We ran BLYP on Ca3Hg2Sn2Sr (P-4m2, #115) and found that its average volume per atom is 31.0 A^3/atom. When AgAlO2 (silver aluminate) (C2/m, #12) is calculated with PBEsol, the average volume per atom is 10.4 A^3/atom. When AgAlO2 (P63/mmc) is measured, the volume is 11.09 Å³/atom (diffraction). We ran SevenNet-0 (machine-learned potential) on WCo3 (Pm-3m) and found that its average volume per atom is 11.7 A^3/atom. In the lab, WCo3 (P63/mmc) shows a volume of 11.69 Å³/atom (diffraction). We ran PBEsol on Al2NP (P3m1, #156) and found that its average volume per atom is 14.9 A^3/atom. When CoPd (P-6m2, #187) is calculated with MEAM (force field), the average volume per atom is 13.2 A^3/atom. When AgAu2Pt3 (C2, #5) is calculated with MACE-MPA-0 (machine-learned potential), the average volume per atom is 16.7 A^3/atom. When La4O9Y2 (C2/m, #12) is calculated with PBE, the average volume per atom is 15.8 A^3/atom. When Cd2SSe (P-4m2, #115) is calculated with r2SCAN, the average volume per atom is 27.1 A^3/atom. We ran PBE on Ag4TaW3 (Im-3m, #229) and found that its average volume per atom is 16.9 A^3/atom. We ran PET-OMat-S (machine-learned potential) on HfTiO4 (Pc) and found that its average volume per atom is 11.0 A^3/atom. We ran PET-OMat-S (machine-learned potential) on AsBr3Ca2Sr (P4/mmm, #123) and found that its average volume per atom is 32.2 A^3/atom. When AlInGa4As6 (Cm) is calculated with SevenNet-0+D3(BJ) (machine-learned potential), the average volume per atom is 23.7 A^3/atom. We ran CHGNet 0.3.0 (machine-learned potential) on columbite-type tin dioxide and found that its average volume per atom is 12.4 A^3/atom. When SnO2 (P42/mnm) is measured, the volume is 11.92 Å³/atom (diffraction). When monoclinic HfO2 (P21/c) is calculated with SevenNet-l3i5 (machine-learned potential), the average volume per atom is 11.7 A^3/atom. Experiment gives HfO2 (P21/c) a volume of 11.53 Å³/atom (diffraction). When PdHfO3 (R-3) is calculated with PET-OMat-S (machine-learned potential), the average volume per atom is 12.8 A^3/atom. When Hf3S10Zr2 (C2/m, #12) is calculated with SevenNet-l3i5+D3(BJ) (machine-learned potential), the average volume per atom is 21.8 A^3/atom. We ran PBE on HgAs2O6 (P-31m) and found that its average volume per atom is 12.1 A^3/atom. Measurements on it find a volume of 11.28 Å³/atom (293 K, diffraction). When Rh2NiPtPb8 (P422) is calculated with PET-OMat-S (machine-learned potential), the average volume per atom is 23.2 A^3/atom. When C5MoTa3W (Imm2, #44) is calculated with r2SCAN, the average volume per atom is 10.8 A^3/atom. When GeO8Si2Sn (P2, #3) is calculated with rigid-ion Morse (force field) (remark: doubtful: it relaxed to a cell whose proportions differ from the given one's by over 8%), the average volume per atom is 9.8 A^3/atom. We ran Stillinger-Weber (force field) on zincblende zinc sulfide (F-43m, #216) and found that its average volume per atom is 19.7 A^3/atom. Experimentally, it has a volume of 20.51 Å³/atom (diffraction). We ran PBEsol on Be3CdO4 (Amm2, #38) and found that its average volume per atom is 9.4 A^3/atom. When AlSc2 (P6_3/mmc, #194) is calculated with rev-vdW-DF2, the average volume per atom is 20.9 A^3/atom. We ran MS2 on F6Na2Ni (Fm-3m, #225) and found that its average volume per atom is 11.7 A^3/atom.